Simulation summary

r2SCAN run on KAg2PS4 in I-42m, no. 121 finished: calculated band gap = 1.60 eV [measured: band gap 2.92 eV (powder, optical absorption edge)]
HISS run on Sc2ZnGeN4 in I-4, no. 82, (110) biaxial strain, ε = +1.6% finished: calculated smallest direct gap = 4.607 eV